How well do first-principles methods describe Zr2Se (Pnnm)?

Volume. Calculations give 20.08 Å³/atom with r2SCAN+rVV10 and 20.27 Å³/atom with r²SCAN. In the lab it is 19.98 Å³/atom (diffraction).